Simulation summary

At the HSE06@PBE level, B4Sb3P (space group P-43m) shows a computed E_gap of 1.33 eV.

According to GGA-PBEsol, Sn3C5 (space group P-43m) has a DOS near E_F (about ±0.4 eV) of 0.183 states/eV per atom.

At the GGA-PBE level, the (11-20) surface of Al2CS (space group R3m) (10.4 Å film) shows a surface energy γ of 1.15 J m⁻².

At the DFT-LDA level, a neutral Sn-site vacancy (VSn) in Mg2TiSnO6 (space group R3) (40 atoms/cell) (remark: doubtful) shows a net μ_spin per cell of 4 μ_B and a highest spin magnetic moment among all atomic sites of 0.689 μ_B.

At the DFT-LDA level, Ga2PN (space group P-4m2) shows a mixing enthalpy with respect to F-43m GaP and F-43m GaN of 247.4 meV atom⁻¹.

Experiment gives Mg0.5Zn0.5O (alloy, P63mc) a band gap of 4.5 eV (film). At the B3LYP level, a neutral Zn-site vacancy (VZn) in ordered Mg0.5Zn0.5O (space group R-3m) (28 atoms/cell) (remark: doubtful: the moment doesn't fit the electron count, so bands are partly filled on this k-mesh) shows a computed largest energy gap near the Fermi level of 4.346 eV, a computed gap between the highest occupied and lowest unoccupied levels of 0.000 eV, a net μ_spin per cell of 1.5 μ_B and a highest spin magnetic moment among all atomic sites of 0.123 μ_B.

At the PBE+D2 level, a substitutional Mg impurity at the Na site (MgNa) in NaScO2 (space group R-3m) (1-in-7 doping, with +4.5% equibiaxial strain parallel to (0001)) shows a computed largest energy gap near the Fermi level of 4.000 eV and a computed gap between the highest occupied and lowest unoccupied levels of 0.000 eV.

According to GGA-PBE, the (010) surface of HfTi3N4 (space group C2/m) (4.6 Å film) has an average nearest-neighbor distance of 2.058 Å, a distance between the top and bottom atomic planes of the slab of 3.039 Å and a min. internuclear distance of 2.021 Å.

According to HSE06@PBE, a neutral O-site vacancy (VO) (site 2 of 4) in ordered Sn0.25Ge0.25Si0.5O2 (space group C2) (24 atoms/cell) has a computed largest energy gap near the Fermi level of 4.837 eV and a computed gap between the highest occupied and lowest unoccupied levels of 4.837 eV.

At the HSE level, a substitutional Cd impurity at the In site (CdIn) in Ga2InN3 (space group P-3m1) (1/4 substitution) shows a computed largest energy gap near the Fermi level of 0.845 eV, a computed gap between the highest occupied and lowest unoccupied levels of 0.000 eV, a net μ_spin per cell of 0.994 μ_B and a highest spin magnetic moment among all atomic sites of 0.097 μ_B.

According to rSCAN, Sn2SiGeO8 (space group Immm) (remark: doubtful: it includes the strain energy of another functional's geometry) has a heat of formation of -2.06 eV per atom.

According to GGA-PBE, LaSbTe(100) (space group P4/nmm) (t_film = 6.5 Å) (remark: doubtful: it includes the strain energy of another functional's geometry) has a surface energy γ of 0.85 J m⁻².

According to MACE-MPA-0 (machine-learned potential), Fe3Pt4Ni5 (space group Pmmm) has a heat of formation of -0.18 eV per atom.

According to r²SCAN, a (100) film of CoCu4 (about 7 Å thick ({211} on the underlying cubic axes), with Ag for the outermost Cu) has a workfunction of 4.44 eV.

Measurements on In0.2Ga0.8As (alloy, F-43m) find a band gap of 1.13 eV (film, 300 K, direct, epitaxial single crystal on (100) GaAs, n = 1e17 to 1e18 cm-3, electroreflectance). At the HSE level, ordered In0.2Ga0.8As(100) (space group Imm2) (t_film = 8.3 Å) shows a computed E_gap of 1.71 eV.

At the PET-OMAD-S (machine-learned potential) level, Ti4NbN5 (space group Immm) shows an incompressibility of 274 GPa.

In experiments on undoped LiIO3 (P63), the band gap is 4.0 eV (room-temperature experimental gap). At the HSE06@PBE level, a substitutional N impurity at the O site (NO) in hexagonal lithium iodate (16.7% N substitution) (remark: doubtful) shows a computed largest energy gap near the Fermi level of 1.691 eV.

According to PET-OMAD-S (machine-learned potential), Sr3CdIn2Al6Sb3 (space group P31m) has a highest Γ-point phonon frequency of the simulation cell of 271.4 cm^-1 and a mixing enthalpy with respect to P3m1 SrInAl2Sb and P3m1 SrCdAl2Sb of 1.737 meV atom⁻¹.

According to PET-OMat-S (machine-learned potential), CaSiGe (space group R3m) has a heat of formation of -0.42 eV per atom.

At the GGA-PBE level, ordered Zr0.5Ti0.5N(10-10) (space group R-3m) (t_film = 5.4 Å) shows an average nearest-neighbor distance of 1.996 Å, a distance between the top and bottom atomic planes of the slab of 4.240 Å and a min. internuclear distance of 1.919 Å.

According to GGA-PBE, the (100) surface of GeAs (space group I4mm) (9.3 Å film) has a surface energy γ of 0.54 J m⁻².

At the DFT-LDA level, TiGeSi (space group Fdd2) shows a cell volume per atom of 14.3 Å³ per atom.

According to RPBE, a neutral Cs-site vacancy (VCs) (next to 2 Br, 4 Cl, 4 Cs, 2 I and 2 Rb) in Cs3Rb3Cl3IBr2 (space group Cmm2) (36-atom supercell, elemental reference states) (remark: doubtful: it includes the strain energy of another functional's geometry) has a ΔE_f of 3.71 eV.

At the r²SCAN+rVV10 level, ordered Ga0.5Al0.5P0.75As0.25 (space group Cm) (remark: doubtful: it includes the strain energy of another functional's geometry) shows a heat of formation of -0.59 eV per atom.